DFT-r2SCAN run on MoInO4F (C2/m), As_{O} (site 3 of 3), on 1 of 16 sublattice sites finished: computed widest gap near the Fermi level = 1.357 eV, computed gap between filled and empty levels = 1.357 eV
DFT-r2SCAN run on GaNbF6 (P312) finished: computed widest gap near the Fermi level = 3.341 eV, computed gap between filled and empty levels = 3.341 eV
DFT-HSE06 run on AlGa2InSb4 (P-4m2), V_{Ga}⁰, supercell of 32 atoms finished: computed widest gap near the Fermi level = 0.511 eV, computed gap between filled and empty levels = 0.000 eV
DD-r2SCANH run on PtS2 (Fd-3m) finished: computed widest gap near the Fermi level = 2.096 eV, computed gap between filled and empty levels = 2.096 eV [experiment: PtS2 (P-3m1): band gap 0.95 eV]
DFT-PBEsol run on Al5PSb2As2 (P1) finished: computed widest gap near the Fermi level = 0.747 eV, computed gap between filled and empty levels = 0.747 eV
DFT-PBEsol run on Ruddlesden–Popper Ti2Sr3O7 (I4/mmm) finished: computed widest gap near the Fermi level = 1.928 eV, computed gap between filled and empty levels = 1.928 eV [experiment: band gap 3.14 eV (powder, UV-visible diffuse reflectance)]
DFT-HSE06 run on Fr2NaAsBr6 (Fm-3m), P substituting for As, 1 in 4 finished: computed widest gap near the Fermi level = 3.055 eV, computed gap between filled and empty levels = 3.055 eV
DFT-HSE06 run on CuGaSnSe4 (I-4), Hg substituting for Ga, 1 in 5 finished: computed widest gap near the Fermi level = 1.439 eV, computed gap between filled and empty levels = 0.000 eV [experiment: undoped CuGaSnSe4 (tetragonal): band gap 1.42 eV]
DSH run on WMo3S6Te2 (Pm), neutral S vacancy (site 2 of 6), 24-atom cell finished: computed widest gap near the Fermi level = 0.591 eV, computed gap between filled and empty levels = 0.591 eV
DFT-r2SCAN run on HgTlAsS3 (Cmce), Ga_{Hg}, on 1 of 4 sublattice sites finished: computed widest gap near the Fermi level = 1.122 eV, computed gap between filled and empty levels = 0.000 eV
vdW-DF-cx run on TlSbSe2 (P1), As_{Se} (site 1 of 8), on 1 of 16 sublattice sites finished: computed widest gap near the Fermi level = 0.333 eV, computed gap between filled and empty levels = 0.000 eV [experiment: undoped TlSbSe2 (monoclinic, P21): band gap 0.82 eV (single crystal)]
DFT-HSE06 run on cubic perovskite SrSiO3, Ag_{Sr}, on 1 of 8 sublattice sites finished: computed widest gap near the Fermi level = 4.513 eV, computed gap between filled and empty levels = 0.000 eV